Computed values

Q: What does DFT (PBEsol) give for a (100)-oriented surface of ordered Zr0.5Ti0.5O2 in No. 51 (3.9 Å film)?
A: The γ_surf is 0.7 J/m^2.

Task: estimate the r2SCAN meta-GGA result for a Li substitutional on Cu in θ-Al2Cu (1 in 8).
Answer: density of states within about 0.4 eV of the Fermi energy 0.325 states/eV per atom

Task: estimate the DFT (PBEsol) result for a Mn substitutional on Ru in Al4CoNiRu2 in No. 166 (1 in 8).
Answer: substitution energy 1.3 eV

Q: What does PW91 give for GeSiW in No. 38 (remark: doubtful: it includes the strain energy of another functional's geometry)?
A: The formation enthalpy is -0.1 eV per atom.

Q: What does DFT (PBE) give for B4Fe7Ni in No. 38?
A: The V/N is 9 Å³ per atom.

Q: What does DFT (PBE) give for a S substitutional on P (next to 1 Al and 3 Ga) in AlGa2P2Sb in No. 156 (1 in 8)?
A: The substitution energy is 0.2 eV.

Q: What does SevenNet-l3i5 (machine-learned potential) give for SbI3Cl5F3 in P1 (remark: doubtful: it includes the strain energy of another functional's geometry)?
A: The formation enthalpy is -0.9 eV per atom.

Task: estimate the r²SCAN+D3(BJ)-ATM result for a (100)-oriented surface of orthorhombic strontium hafnate in No. 62 (5.8 Å film).
Answer: ionisation energy 5.1 eV

Task: estimate the DFT (PBE) result for a (110)-oriented surface of AgCuZn2 in No. 123 (8.5 Å film) (remark: doubtful).
Answer: density of states within about 0.2 eV of the Fermi energy 0.333 states/eV per atom

Task: estimate the PBE+D3(BJ) result for PtSSe3Sn in No. 6.
Answer: G_H 28.47 GPa, E_VRH 71.26 GPa and VRH Poisson's ratio 0.252

Q: What does DFT (PBEsol) give for a neutral missing Mn atom in barium manganite in No. 186 (30-atom cell, from the pure elements)?
A: The ΔE_f is 5.0 eV.

Task: estimate the DFT (PBE) result for a (100)-oriented surface of Ba2MnSb4Ti in No. 119 (8.9 Å film) (remark: doubtful).
Answer: γ_surf 0.5 J/m^2

Q: What does DFT (PBEsol) give for a neutral In vacancy (site 3 of 3) in ScInN2 in Pmm2 (24-atom cell)?
A: The mean outward displacement of first-shell atoms from the defect site is 0.136 angstrom and the maximum host-atom displacement is 0.169 angstrom.

Q: What does PET-OMat-S (machine-learned potential) give for a (11-20)-oriented surface of AlAs3In2 in No. 156 (8.4 Å film)?
A: The γ_surf is 0.5 J/m^2.

Q: What does DFT (PBEsol) give for a Zr substitutional on Ti in CNNbTi in No. 160 (1 in 7)?
A: The unit-cell parameter a is 3.079 angstrom, the lattice parameter c is 15.21 angstrom, the average distance from the impurity site to the 6 nearest atoms is 2.220 angstrom and the change in average atomic volume is 1.956 %.

Task: estimate the DFT (PBEsol) result for neutral Zn on the As site (next to 1 Sn and 3 Zn) in zinc tin arsenide in No. 160 (28-atom cell, from the pure elements).
Answer: ΔE_f 1.8 eV

Q: What does DFT-LDA give for a freestanding sheet of SbScSe2Te in No. 160 (1 layer) (remark: doubtful)?
A: The ionisation energy is 6.2 eV.

Measurements on Nb3Rh (Pm-3n) find a = 5.132 Å.
Q: What does DFT (PBEsol) give for Nb3Rh in No. 223?
A: The unit-cell parameter a is 5.106 angstrom.

Q: What does DFT (PBE) give for a (001)-oriented surface of ordered Ge0.4Si0.6 in No. 12 (10.6 Å film, hydrogen-capped) (remark: doubtful: it includes the strain energy of another functional's geometry)?
A: The excess energy per unit surface area vs. the bulk and free H2 molecules is 0.453 J/m^2.

In the lab, TiO2 (phase not stated) shows an ionisation energy of 7.3 eV.
Task: estimate the vdW-DF-cx result for the (100) surface of TiO2(B) in C2/m (11.6 Å film) (remark: doubtful: a label or description may not fit the structure that was computed).
Answer: ionisation energy 5.9 eV

Task: estimate the DFT (PBEsol) result for CoNiPdPt in No. 99.
Answer: formation enthalpy 0.0 eV per atom

Task: estimate the PET-OMat-S (machine-learned potential) result for a Cd substitutional on In (next to 1 As and 3 P) in AlAs2In2P in No. 156 (1 in 8).
Answer: substitution energy 0.7 eV

Q: What does DFT (PBEsol) give for CoCu2 in C2/m?
A: The formation enthalpy is 0.1 eV per atom.

Task: estimate the SevenNet-l3i5 (machine-learned potential) result for a (010)-oriented surface of cadmium antimonide in No. 61 (4.1 Å film).
Answer: γ_surf 0.2 J/m^2